First-principles data

Calculations on CdK₂Rb₂P₂ [R3̄m, No. 166] with HSE06 yield a lattice constant a of 5.900 Å, a lattice parameter c of 26.99 Å, a calculated density of 2.593 g/cm³, an average nearest-neighbour interatomic distance of 2.942 Å and a shortest interatomic distance d_min of 2.403 Å.
With r²SCAN+D3(BJ), we obtain for AgNaCl₆ [P1̄, No. 2] a lattice constant a of 4.035 Å, a cell parameter along the b axis of 6.728 Å and a lattice parameter c of 8.395 Å.
Calculations on Pt₃W [P6₃/mmc, No. 194] with r2SCAN yield a lattice constant a of 5.528 Å and a lattice parameter c of 4.618 Å.
With r2SCAN, we obtain for Pb substituting for In (10-fold site) in RhIn5 [I4/mcm] (1 in 20) a lattice constant a of 7.067 Å, a lattice parameter c of 10.95 Å, a mean dopant–neighbour distance over the 2 closest atoms of 2.787 Å and a relative variation of the volume per atom of 1.157 %.
Calculations on Ti₂PbBaO₆ [Amm2, No. 38] with HSE06 yield a lattice constant a of 3.870 Å, a cell parameter along the b axis of 7.758 Å and a lattice parameter c of 8.928 Å.
With r2SCAN, we obtain for the point defect Bi(Sn) in a sheet of SnTeS₄ (1 in 12) a lattice constant a of 3.749 Å, a cell parameter along the b axis of 6.521 Å, a vertical distance between the top and bottom atoms of 3.216 Å, a mean dopant–neighbour distance over the 6 closest atoms of 2.813 Å and a relative variation of the area per atom of 0.494 %.
With r2SCAN, we obtain for the point defect Bi(Ca) in Nb₂Ca₂O₇ [Fd3̄m, No. 227] (1 in 8) a lattice constant a of 10.46 Å, a mean dopant–neighbour distance over the 2 closest atoms of 2.274 Å and a relative variation of the volume per atom of 0.601 %.
Calculations on Ge substituting for Al in Ti6Al2N [P-3m1] (1 in 6) with r2SCAN yield a lattice constant a of 5.769 Å, a lattice parameter c of 4.685 Å, a mean dopant–neighbour distance over the 12 closest atoms of 2.867 Å and a relative variation of the volume per atom of -0.666 %.
With r2SCAN, we obtain for PdZr₆Te₂ [P6̄2m, No. 189] a lattice constant a of 7.774 Å, a lattice parameter c of 3.765 Å, a calculated density of 7.661 g/cm³, an average nearest-neighbour interatomic distance of 2.863 Å and a shortest interatomic distance d_min of 2.695 Å.
Calculations on P substituting for O in Ba2OTe [P4/nmm] (1 in 8) with r2SCAN yield a lattice constant a of 5.150 Å, a lattice parameter c of 10.14 Å, a mean dopant–neighbour distance over the 5 closest atoms of 2.969 Å and a relative variation of the volume per atom of 4.035 %.
With r2SCAN, we obtain for the point defect Bi(Sb) in ordered ScAs₀.₅Sb₀.₅ [P6₃/mmc, No. 194] (1 in 8) a lattice constant a of 4.001 Å, a lattice parameter c of 13.33 Å, a mean dopant–neighbour distance over the 6 closest atoms of 2.976 Å and a relative variation of the volume per atom of 0.364 %.
With r2SCAN, we obtain for CsLiZrF6 [P312] a lattice constant a of 5.431 Å and a lattice parameter c of 6.488 Å.
With r2SCAN, we obtain for Ga₂Pt₂Ba [P4/nmm, No. 129] a lattice constant a of 4.494 Å and a lattice parameter c of 10.41 Å.
With r2SCAN, we obtain for Al₃CuPd₄ [P4/mmm, No. 123] a lattice constant a of 3.026 Å, a lattice parameter c of 12.15 Å, a calculated density of 8.512 g/cm³, an average nearest-neighbour interatomic distance of 2.603 Å and a shortest interatomic distance d_min of 2.570 Å.
With r²SCAN+D3(BJ), we obtain for Hf2PSe2 [C2/m] a lattice constant a of 6.388 Å, a cell parameter along the b axis of 3.689 Å, a lattice parameter c of 9.447 Å, a calculated density of 8.358 g/cm³, an average nearest-neighbour interatomic distance of 2.625 Å and a Se–neighbour distance averaged over the 3 closest atoms of 2.655 Å.
With r2SCAN, we obtain for PdAs₂O₆ [P3̄1m, No. 162] a lattice constant a of 4.854 Å, a lattice parameter c of 4.652 Å, a calculated density of 6.161 g/cm³, an average nearest-neighbour interatomic distance of 1.883 Å and a shortest interatomic distance d_min of 1.841 Å. Measurements on it find a = 4.82, c = 4.665 Å (290 K, X-ray powder diffraction).
With r2SCAN, we obtain for Sn substituting for Sb in LiCa3SbO6 [R-3c] (1 in 4) a lattice constant a of 9.404 Å, a lattice parameter c of 10.85 Å, a mean dopant–neighbour distance over the 6 closest atoms of 2.046 Å and a relative variation of the volume per atom of 0.560 %.
With r2SCAN, we obtain for ordered Ba₀.₅Sr₀.₅Ga₂O₄ [P3̄1m, No. 162] a lattice constant a of 5.381 Å and a lattice parameter c of 8.128 Å.
Calculations on the point defect Ag(Cd) in ordered Cs₀.₅K₀.₅CdSb [P3̄m1, No. 164] (1 in 8) with r2SCAN yield a lattice constant a of 4.822 Å, a lattice parameter c of 11.15 Å, a mean dopant–neighbour distance over the 3 closest atoms of 2.739 Å and a relative variation of the volume per atom of -0.513 %.
Calculations on SnZnSi₂O₇ [C2/c, No. 15] with r2SCAN yield a lattice constant a of 6.491 Å, a cell parameter along the b axis of 8.362 Å and a lattice parameter c of 9.389 Å.
Calculations on Zn₃Ir₃Mg₂ [Amm2, No. 38] with r2SCAN yield a lattice constant a of 2.866 Å, a cell parameter along the b axis of 11.84 Å, a lattice parameter c of 7.007 Å, a calculated density of 11.47 g/cm³, an average nearest-neighbour interatomic distance of 2.606 Å and a shortest interatomic distance d_min of 2.582 Å.
Calculations on CdPbSe₂ [P6₃mc, No. 186] with r2SCAN yield a lattice constant a of 4.247 Å, a lattice parameter c of 15.64 Å, a calculated density of 6.489 g/cm³, an average nearest-neighbour interatomic distance of 2.723 Å and a shortest interatomic distance d_min of 2.666 Å.
With r2SCAN, we obtain for Ga₂InP₃ [P4̄m2, No. 115] a lattice constant a of 3.953 Å and a lattice parameter c of 16.89 Å.
With r2SCAN, we obtain for CuAsTe₃ [P2₁, No. 4] a lattice constant a of 4.262 Å, a cell parameter along the b axis of 7.056 Å and a lattice parameter c of 9.671 Å.
With HSE06, we obtain for ordered Mg₀.₅Cd₀.₅S₀.₅Se₀.₅ [P3m1, No. 156] a lattice constant a of 4.198 Å, a lattice parameter c of 13.58 Å, a calculated density of 3.972 g/cm³, an average nearest-neighbour interatomic distance of 2.533 Å and a shortest interatomic distance d_min of 2.451 Å.
With r2SCAN, we obtain for Al₆As₅Sb [Pm, No. 6] a lattice constant a of 7.055 Å, a cell parameter along the b axis of 4.075 Å and a lattice parameter c of 9.978 Å.
With r2SCAN, we obtain for CuCaF₅ [C2/c, No. 15] (remark: not the ground state) a lattice constant a of 8.903 Å, a cell parameter along the b axis of 6.404 Å, a lattice parameter c of 7.473 Å and a lattice angle β of the conventional cell of 114.9 deg.
With r2SCAN, we obtain for infinite-layer CuSrO₂ a lattice constant a of 3.907 Å and a lattice parameter c of 3.447 Å. In the lab, it shows a = 3.925 Å (synthesised at high pressure and temperature).
Calculations on AlH₃ [Cmcm, No. 63] with PBEsol yield a lattice constant a of 6.477 Å, a cell parameter along the b axis of 10.94 Å and a lattice parameter c of 6.486 Å. In the lab, AlH3 (Cmcm) shows a = 6.47, b = 11.117, c = 6.562 Å (powder neutron diffraction, on the paper's own axes).
Calculations on H₂Ti₆O₁₃ [C2/m, No. 12] with HSE06 yield a lattice constant a of 14.76 Å, a cell parameter along the b axis of 3.724 Å and a lattice parameter c of 9.274 Å. Experimentally, it has a = 14.67, b = 3.745, c = 9.259 Å (295 K, neutron powder diffraction, on the paper's own axes).
Calculations on the point defect Zr(Ca) in FeCaPN [P4/nmm, No. 129] (1 in 8) with r2SCAN yield a lattice constant a of 3.645 Å, a lattice parameter c of 7.893 Å, a mean dopant–neighbour distance over the 5 closest atoms of 2.309 Å and a relative variation of the volume per atom of -1.552 %.
Calculations on the point defect Hg(In) in pyrochlore In₂Ge₂O₇ (1 in 8) with r2SCAN yield a lattice constant a of 9.772 Å, a mean dopant–neighbour distance over the 2 closest atoms of 2.225 Å and a relative variation of the volume per atom of 1.036 %.